Simulation summary

Compound; Space group; System; Theory; Remark; Result; experimental value
Cr₂VRu₂N₅; R3m, No. 160; -; DFT-PBEsol; doubtful; "density of states N(E) averaged over approximately EF ± 0.2 eV 0.655 states/eV per atom; spin polarization P close to the Fermi level 8.11 %; largest on-site spin moment 2.331 Bohr magnetons"; -
Cu2SnSiH12; P-1; -; DFT-PBEsol; -; formation energy 0.3 eV/atom; -
CdCs₂AsH; P2₁/m, No. 11; -; DFT-r2SCAN; -; "a-axis lattice constant 7.808 Å; lattice constant b 4.521 Å; lattice parameter c 10.49 Å; crystallographic density Dx 4.322 g/cm3; average nearest-neighbor distance 2.568 Å; angle β between the conventional lattice vectors a and c 109.6 degrees"; -
BiInSe₂; R3m, No. 160; uniaxial strain ∥ [11̄00]: +0.5%; DFT-HSE06; -; "calculated lowest direct band-gap energy E_dir 0.613 eV; reciprocal of the direction-averaged inverse hole effective mass 0.262 mₑ"; -
V₂Ca₂S₃O₃; Fmm2, No. 42; -; DFT-PBEsol; not the ground state; net magnetization 0.2 μ_B/atom; -
tantalum(IV) telluride; Fmm2, No. 42; -; HSE06+D3(BJ); -; volume 25 Å³/atom; TaTe2 (C2/m): volume = 26.32 Å³/atom (diffraction)
Fe2Pt3Ni2; Cm; -; PET-OMat-S (machine-learned potential); -; formation energy -0.1 eV/atom; -
PdF2-type cobaltous fluoride; -; up-up-down-down spin configuration; r2SCAN-L; -; largest on-site spin moment 2.668 Bohr magnetons; CoF2 (rutile, P42/mnm): ordered moment = 2.57 μB (powder, for Co, neutron diffraction)
yttrium monoselenide; Fm3̄m, No. 225; lattice fixed to that of YPo; PET-MAD-S 1.6 (machine-learned potential); without LO-TO splitting; top zone-centre optical mode 101 cm^-1; -
ZnYAsO; P4/nmm, No. 129; -; DFT-HSE06; -; calculated Eg 1.8 eV; band gap = 1.9 eV (optical)
WMo2Ru3; P-6m2; -; SevenNet-0 (machine-learned potential); -; "C11 264.6 GPa; C12 278.2 GPa; C13 233.7 GPa; C33 354.2 GPa; C44 22.64 GPa"; -
Co₄La₂SiGeN₂; Amm2, No. 38; without spin polarization; DFT-HSE06; doubtful: it includes the strain energy of another functional's geometry; energy difference ΔE relative to the calculation started from ferromagnetic (FM) order 503.8 meV per Co atom; -
CrB₃; R3̄m, No. 166; lattice fixed to that of MoB₃; rSCAN; doubtful: the average over energy may be far from the value at the Fermi level itself, and can even change the other way; density of states N(E) averaged over approximately EF ± 0.2 eV 0.405 states/eV per atom; -
ScGa2AlN4; Pm; at 2 GPa; PBE0; -; calculated lowest direct band-gap energy E_dir 4.799 eV; -
Zn₆S₃Se₂Te; R3m, No. 160; -; PET-OMat-S (machine-learned potential); -; "GH 28.11 GPa; Young's modulus E in the Hill approximation 72.57 GPa; C11 97.64 GPa; C12 40.12 GPa; C13 32.80 GPa; C33 113.5 GPa"; -
TiHfMgO₅; Cmc2₁, No. 36; (001) biaxial strain, ε = +2.4%; HSE06+BSE; -; "binding energy Eb of the lowest-energy direct exciton 1.129 eV; spectral position of the lowest-energy bright exciton 3.739 eV; real part of the complex refractive index at 589 nm with excitonic effects 2.126"; -